First-principles data

Heusler VCo2Al; r2SCAN; E_form: -0.46 eV per atom
Sr2SiO4 (I4/mmm); MACE-MPA-0 (machine-learned potential); E_form: -2.95 eV per atom; vs measured: Sr2SiO4 (phase not stated): formation enthalpy = -2302.9 kJ/mol (298 K)
Ru6Zn4SiGe (C2/m); r²SCAN+SOC; E_form: -0.14 eV per atom
VAg3 (Pm-3m); SevenNet-l3i5 (machine-learned potential); E_form: 0.34 eV per atom
Mg2Cu2Al (Immm); r2SCAN; E_form: -0.15 eV per atom
Ga3AlN2As2 (Cm); PET-OMat-S (machine-learned potential); E_form: -0.21 eV per atom
Na2TlInCl4 (P2/m); r²SCAN+rVV10 (remark: doubtful: it includes the strain energy of another functional's geometry); E_form: -1.57 eV per atom
Bi3InSe6 (R3m); HSE06+D3(BJ); E_form: -0.47 eV per atom
Sc2Ti3Ir (R-3m); revTPSS (remark: doubtful: it includes the strain energy of another functional's geometry); E_form: -0.29 eV per atom
Hf2VCN2 (Imm2); HSE06 (remark: not the ground state; doubtful: it includes the strain energy of another functional's geometry); E_form: -1.28 eV per atom
CaAuHg3 (I4mm); r²SCAN+D3(BJ)-ATM; E_form: -0.35 eV per atom
YGaO2S (P4mm); SevenNet-l3i5+D3(BJ) (machine-learned potential); E_form: -2.39 eV per atom
Rb3NbO4 (I4/mmm); MACE-MPA-0 (machine-learned potential); E_form: -1.66 eV per atom
NaInGeO4 (I-4); PBEsol; E_form: -1.62 eV per atom
AuAlTe2 (I-42d); optB86b-vdW; E_form: -0.23 eV per atom
HfRuGa5 (P4/mmm); r2SCAN; E_form: -0.40 eV per atom
SrRhGa (P4/nmm); AM05; E_form: -0.59 eV per atom
Hg3ZnSeTe3 (Pmm2); PET-OMAD-S (machine-learned potential); E_form: -0.21 eV per atom
Na2Li2HfO4 (C2/m); PBEsol; E_form: -2.42 eV per atom
CaAg2 (Imma); HSE06 (remark: doubtful: it includes the strain energy of another functional's geometry); E_form: -0.25 eV per atom; vs measured: formation enthalpy = -72.31 kJ/mol (KHg2 type, solution calorimetry)
Rb2KNaPt2C4 (Cm); PBEsol; E_form: 0.01 eV per atom
In4N2PSb (P3m1); PBEsol; E_form: 0.17 eV per atom
Ag2RbPS4 (I-42m); SOGGA; E_form: -0.46 eV per atom
WIr (P4/mmm); RPA@r²SCAN; E_form: -0.28 eV per atom
NaAgGa2O4 (R-3m), 2 + 2 superlattice; HSE06 (remark: doubtful: it includes the strain energy of another functional's geometry); E_form: -1.46 eV per atom
Pd2AuSn (Fm-3m); PBEsol; E_form: -0.41 eV per atom
CoPdGe2Si2 (R-3m); r²SCAN+rVV10; E_form: -0.21 eV per atom
YAP (YAlO3); PBEsol; E_form: -3.43 eV per atom; vs measured: formation enthalpy = -1813.4 kJ/mol (perovskite, 298 K)
Mo2AuC (R3m); r²SCAN+SOC; E_form: 0.01 eV per atom
BaAu2Sn2 (P2_1/m); LDA; E_form: -0.64 eV per atom
PtTeBr2 (P21/m); LDA (remark: doubtful: it includes the strain energy of another functional's geometry); E_form: -0.56 eV per atom
AgInSeTe (Cc); PBEsol; E_form: -0.29 eV per atom